First-principles data

At the LDA level, MoPd$_3$ (I4/mmm, No. 139) shows an electronic density of states near the Fermi level (within about 0.2 eV) of 0.757 states/eV per atom and a mean Fermi speed of 3.787 10⁵ m/s. According to PBEsol, Ba3SrCa4Bi4S2 (Amm2) (remark: doubtful) has a reciprocal of the direction-averaged inverse hole effective mass of 0.365 m_0. At the TPSS level, a sheet of GeSe (R-3m) (3 layers) (remark: doubtful) shows an electron affinity of 3.47 eV. Measurements on GeSe (Pnma) find an electron affinity of 4.27 eV (ionisation energy less the band gap). According to optPBE-vdW, TaVCrC$_2$ (R3m, No. 160) has an electronic density of states near the Fermi level (within about 0.2 eV) of 0.711 states/eV per atom. According to HSE06, a slab model of the (0001) surface of TaNi$_3$ (ca. 13 Å thick, outermost nickel exchanged for cobalt) has a calculated VBM–CBM gap of 0.00 eV. At the r2SCAN+D3(BJ) level, Se on the Te site (Se$_{\mathrm{Te}}$) (5-fold site) in TaCoTe$_2$ (P2$_1$/c, No. 14) (site fraction 1/16) shows a lattice parameter a of 8.155 Å, a b-axis length of 6.250 Å, a lattice parameter c of 7.712 Å, a mean distance between the dopant and its 5 nearest neighbours of 2.592 Å and a per-atom volume change ΔV/V$_0$ of -0.614 %. According to LDA+U, a sheet of VOCl (Pmmn) (1 layer) has a net magnetization of 0.67 μB/atom. At the PBEsol level, Ag$_3$AsSe$_4$ (Pmn2$_1$, No. 31) shows a volume of 24.2 Å^3/atom. At the BEEF-vdW level, Ge on the Al site (Ge$_{\mathrm{Al}}$) (site 3 of 3) in SrAl$_{12}$ (C2/m, No. 12) (site fraction 1/24) shows an electronic density of states near the Fermi level (within about 0.4 eV) of 0.421 states/eV per atom. At the PBEsol level, Mo$_3$N$_2$ (R$\bar{3}$m, No. 166) shows an electronic density of states near the Fermi level (within about 0.4 eV) of 0.533 states/eV per atom. According to SevenNet-0 (machine-learned potential), a neutral O vacancy (site 2 of 3) in La3InO3 (C2/m) (28-atom cell, from the pure elements) has an energy of formation of 5.98 eV. According to r2SCAN, the (10$\bar{1}$1) surface of 2H-metallic silver (8.8 Å thin film) has an E$_{vac}$ − E$_F$ of 4.33 eV. As measured, Ag (phase not stated) has a work function of 4.1 eV (adjusted value, contact potential).